According to PBE+U, CuEuC₄ in I4/mmm has a mean atomic volume of 13.8 Å3/atom.
According to DFT (PBEsol), MgCs₂F₄ in I4/mmm (external pressure of 2 GPa) has a calculated VBM–CBM gap of 6.63 eV.
At the DFT (r2SCAN) level, NaFeO2 in R-3m (+1.6% uniaxial strain along [0001], other dimensions held) shows a net spin moment of 1.25 Bohr magnetons per atom.
According to DFT (PBEsol), LiAg3 in I4/mmm has a mean atomic volume of 16.0 Å3/atom.
At the vdW-DF level, NiCoB2 in P21/m (-1.5% uniaxial strain along [100], other dimensions held) shows a density of electronic states g(E) within roughly 0.2 eV on either side of the Fermi level of 0.481 states/eV per atom.
When NbZn3 (Pm-3m) is measured, the volume is 15.22 Å³/atom (diffraction). At the PET-OMat-S (machine-learned potential) level, L12 NbZn3 in Pm-3m shows a mean atomic volume of 15.3 Å3/atom.
Measurements on unstrained Bi2Sn2O7 (phase not stated) find an optical gap of 2.79 eV (powder, direct-transition Tauc plot, UV-vis diffuse reflectance). At the WC level, pyrochlore Bi2Sn2O7 in Fd-3m (+4.5% biaxial strain in the (001) plane) shows a calculated VBM–CBM gap of 2.37 eV.
At the DFT (r2SCAN) level, NbTa₂VN₄ in P3m1 (external pressure of 6 GPa) shows a volumetric strain of -2.316 %.